Calculated properties

DFT-HSE06 run on ScYSi2O7 (C2, No. 5), +1% biaxial strain in the (001) plane finished: calculated VBM–CBM gap = 6.55 eV
PBE+U run on Ti2ZrPb3O9 (Pm, No. 6), +0.8% biaxial strain in the (010) plane finished: electron effective mass m* = 0.35 m_0
DFT-r2SCAN run on defect chalcopyrite zinc thiogallate finished: hole effective mass (harmonic mean over directions) = 0.490 m_0
MACE-MPA-0 (machine-learned potential) run on Nb2SiC (P4/mmm, No. 123), +2% biaxial strain in the (001) plane, other dimensions held finished: ΔE vs. the undeformed cell = 17.80 meV/atom, average in-plane stress (tensile positive) = 9.592 GPa
DFT (LDA) run on AlIn2P2As (Cm, No. 8), -2% uniaxial strain along [010] finished: cell volume per atom = 23.9 Å3/atom
BLYP+D3 run on Ga4Sb3As (Cm, No. 8), +2% biaxial strain in the (001) plane finished: ΔE vs. the undeformed cell = 6.343 meV/atom, average in-plane stress (tensile positive) = 1.711 GPa
LDA (VWN) run on Au2Ge2Se5 (P-3m1) (remark: doubtful) finished: electronic density of states near the Fermi level (within about 0.2 eV) = 0.470 states/eV per atom
DFT-PBE run on PdTeSe (P3m1, No. 156) (remark: doubtful) finished: average band velocity magnitude at EF = 5.996 10⁵ m/s
MS2 run on BiSrSi2 (P4/mmm, No. 123), at 0.5 GPa finished: electronic density of states near the Fermi level (within about 0.2 eV) = 0.608 states/eV per atom
PET-OMat-S (machine-learned potential) run on MnP-type CrP (Pnma), +1.5% biaxial strain in the (001) plane finished: cell volume per atom = 12.5 Å3/atom [expt.: unstrained CrP (Pnma): volume 12.47 Å³/atom (diffraction)]
MACE-MPA-0 (machine-learned potential) run on VTaN2 (Imm2, No. 44) finished: G_Hill = 122.8 GPa, Young's modulus E in the Hill approximation = 326.1 GPa, Hill-averaged Poisson ratio = 0.328, longitudinal wave speed cL in a polycrystal = 6.652 km/s, aggregate shear-wave velocity VS = 3.368 km/s, θD from the mean sound velocity = 522.3 K
DFT-PBEsol run on NiO, sheet, on the lattice of SnO (remark: doubtful) finished: total magnetic moment per atom = 0.35 μB per atom
DFT-PBEsol run on MgHg (R-3m) finished: enthalpy of formation = -0.22 eV atom⁻¹ [expt.: MgHg (Pm-3m): formation enthalpy -56.3 kJ/mol (298 K, Knudsen effusion mass spectrometry)]
PET-MAD-S 1.6 (machine-learned potential) run on VTaSc2O8 (I-4, No. 82), -1.5% biaxial strain in the (001) plane finished: cell volume per atom = 10.5 Å3/atom
DFT-PBEsol run on SnTiPb2O6 (Pmm2, No. 25), -0.75% biaxial strain in the (001) plane finished: longest Pb–neighbour distance in the first coordination sphere = 2.851 Å, strain perpendicular to the (001) plane = 1.100 %
DFT-PBEsol run on sodium (Fm-3m, No. 225) finished: calculated VBM–CBM gap = 0.00 eV [expt.: Na (phase not stated): band gap 0 eV (a metal, no gap)]
PET-OMAD-S (machine-learned potential) run on InSc5N6 (C2/m, No. 12) finished: enthalpy of formation = -1.70 eV atom⁻¹
GW (G0W0@PBE) run on NaICl2 (R-3m, No. 166) finished: calculated VBM–CBM gap = 4.13 eV
AM05 run on Cd4BeTe5 (R3m) finished: electron effective mass m* = 0.09 m_0
WC run on Fe3GaC (Pm-3m), spins ferromagnetic finished: electronic density of states near the Fermi level (within about 0.4 eV) = 0.901 states/eV per atom, spin polarisation in the vicinity of the Fermi level = -37.35 %, max. atomic spin moment ms = 1.117 Bohr magnetons
DFT-PBEsol run on NbHf2TiO8 (Pmmm, No. 47), -1.2% biaxial strain in the (100) plane finished: calculated VBM–CBM gap = 0.00 eV
DFT-PBE run on silicon (I4/mmm, No. 139), started as Immm finished: electronic density of states near the Fermi level (within about 0.2 eV) = 0.409 states/eV per atom, average band velocity magnitude at EF = 17.64 10⁵ m/s, energy relative to the diamond cubic phase = 476.1 meV/atom
HSE06@PBE run on HfGe2SiO8 (Pmmm, No. 47), +1.5% uniaxial strain along [001], other dimensions held finished: calculated VBM–CBM gap = 3.42 eV
DFT-PBEsol run on Cd2STe (P3m1) finished: cell volume per atom = 29.4 Å3/atom
DFT-r2SCAN run on Na2Li2TeSe3 (P3m1) finished: cell volume per atom = 23.9 Å3/atom
PET-OMAD-S (machine-learned potential) run on Sn3Ge (P-4m2, No. 115), -1.6% biaxial strain in the (001) plane finished: cell volume per atom = 31.2 Å3/atom
SCAN run on Sn3PtS8 (P-3m1) (remark: doubtful: it includes the strain energy of another functional's geometry) finished: enthalpy of formation = -0.45 eV atom⁻¹
DFT-PBE run on MoHfTe4, two-dimensional (2D) nanosheet, on the lattice of TiMoTe4 (remark: doubtful) finished: electronic density of states near the Fermi level (within about 0.2 eV) = 0.682 states/eV per atom
optB88-vdW run on β-bismuth monoiodide finished: calculated minimum direct energy gap = 0.576 eV [expt.: band gap 0.09 eV (ARPES)]
DFT-PBE run on tantalum pentoxide (Cmmm, No. 65), +1% biaxial strain in the (100) plane finished: hole effective mass (harmonic mean over directions) = 2.293 m_0, ΔE vs. the undeformed cell = 3.906 meV/atom, average in-plane stress (tensile positive) = 4.563 GPa
DFT-PBE run on InSc2YN4 (Pmm2, No. 25), +2.4% biaxial strain in the (001) plane finished: cell volume per atom = 13.1 Å3/atom
PBE+D3(BJ) run on ZrSeTe (P6_3mc, No. 186) finished: calculated VBM–CBM gap = 0.00 eV